Computed values

According to PET-OMat-S (machine-learned potential), hexagonal LuNi$_{5}$ (P6/mmm) has a mean atomic volume of 13.2 Å3/atom. Measurements on it find a volume of 13.39 Å³/atom (diffraction). At the DFT (r2SCAN) level, cubic Ca$_{3}$GeO$_{5}$ (P-43m) (-0.5% biaxial strain in the (001) plane) shows a mean atomic volume of 14.4 Å3/atom. According to r2SCAN+rVV10, hexagonal TaZnPd$_{6}$ (P-6m2) has a mean atomic volume of 14.7 Å3/atom. According to DFT-PBEsol, orthorhombic HgSn$_{3}$TeSe$_{3}$ (Amm2) has a mean atomic volume of 26.6 Å3/atom. According to DFT-PBEsol, rhombohedral magnesium selenide (R3m) has a mean atomic volume of 26.2 Å3/atom. According to optB88-vdW, cubic manganese monosilicide (Pm-3m) has a mean atomic volume of 11.2 Å3/atom. Measurements on MnSi (P213) find a volume of 11.82 Å³/atom (diffraction). At the hybrid DFT (HSE06) level, tetragonal ordered Hf$_{0.25}$Zr$_{0.25}$Ti$_{1.5}$Mn (I4/mmm) shows a mean atomic volume of 15.4 Å3/atom. At the GFN1-xTB (tight binding) level, rhombohedral Ga$_{2}$Al$_{5}$P$_{7}$ (R3m) (+2% uniaxial strain along [11-20]) shows a mean atomic volume of 21.9 Å3/atom. At the DFT-PBEsol level, rhombohedral IrCoSi$_{4}$ (R-3m) shows a mean atomic volume of 13.9 Å3/atom. According to r2SCAN+D3(BJ), SbNS2F6 (C2/m) (remark: doubtful: two programs disagree under rev-vdW-DF2) has a mean atomic volume of 16.1 Å3/atom. At the DFT-PBEsol level, rhombohedral RuVO$_{3}$ (R-3) shows a mean atomic volume of 9.9 Å3/atom. According to hybrid DFT (HSE06), tetragonal Ag$_{8}$In (I4/mmm) has a mean atomic volume of 18.2 Å3/atom. According to hybrid DFT (HSE06), trigonal Ti$_{9}$Hg$_{3}$CN$_{2}$ (P-3m1) has a mean atomic volume of 14.4 Å3/atom. According to rev-vdW-DF2, cubic carbon diselenide (Pa-3) has a mean atomic volume of 29.5 Å3/atom. According to AM05, Cs3RbOBr2 (Immm) has a mean atomic volume of 39.6 Å3/atom. At the DFT (r2SCAN) level, rhombohedral ordered SnS$_{1.5}$Se$_{0.25}$Te$_{0.25}$ (R3m) shows a mean atomic volume of 25.4 Å3/atom.